First-principles data

Q: What does r²SCAN+rVV10 give for Ir$_2$Si (P$\bar{3}$m1, #164)?
A: The volume per atom is 14 Å^3/atom.

Q: What does r²SCAN give for RuNi$_8$ (I4/mmm, #139)?
A: The maximum on-site magnetic moment is 1.55 μB, the magnetization is 0.92 T, the magnitude of the spin polarisation of the Fermi-level density of states is 55 % and the energy of the lowest non-ferromagnetic order relative to the ferromagnetic state is 79 meV per magnetic atom.

Task: estimate the HSE result for BaB$_2$S (P4/nmm, #129).
Answer: calculated bandgap 0.9 eV

Q: What does r²SCAN+U give for V$_2$NiO$_6$ (Pbam, #55)?
A: The volume per atom is 12 Å^3/atom.
In the lab, V2NiO6 (P-1) shows a volume of 10.88 Å³/atom (diffraction).

Q: What does r²SCAN give for SnPt$_6$Ti (P4/mmm, #123)?
A: The ρ$_{calc}$ is 17.68 g cm⁻³, the E$_{hull}$ (compound itself excluded from the hull) is -3 meV atom⁻¹, the cohesive energy is 5.92 eV atom⁻¹ and the D(E$_F$) is 0.30 per eV per atom.

Q: What does r²SCANh give for Sn$_8$Zn$_{16}$O$_{31}$Se (Cm, #8)?
A: The magnetization M is 0.0 μB per atom.

Q: What does r²SCAN give for T2-phase Ta$_5$GeB$_2$?
A: The bulk elastic modulus is 249 GPa.

Q: What does rev-vdW-DF2 give for ScSe$_3$ (P2$_1$/m, #11)?
A: The E$_{form}$ is -1.0 eV atom⁻¹.

Task: estimate the HSE result for Zr$_2$Cr$_{15}$Zn$_{47}$N$_{64}$ (Cm, #8).
Answer: calculated bandgap 2.0 eV

Task: estimate the r²SCAN result for Mn3Ir5 (Cmmm).
Answer: ρ$_{calc}$ 16.97 g cm⁻³, E$_{hull}$ (compound itself excluded from the hull) 37 meV atom⁻¹, cohesive energy 5.99 eV atom⁻¹ and D(E$_F$) 0.77 per eV per atom

Q: What does r²SCAN+rVV10 give for the (310) surface of Sr4AcAsSe4 (I4/m)?
A: The specific surface energy is 0.6 J/m2.

Task: estimate the an estimate of Ce³⁺'s light (PBEsol ΔSCF and a learned potential's force constants) result for orthorhombic Gd$_2$Si$_2$O$_7$ (Pnma, #62).
Answer: estimated Ce³⁺ Stokes shift 0.24 eV and estimated FWHM of each of the two Ce³⁺ emission bands at room temperature 204 meV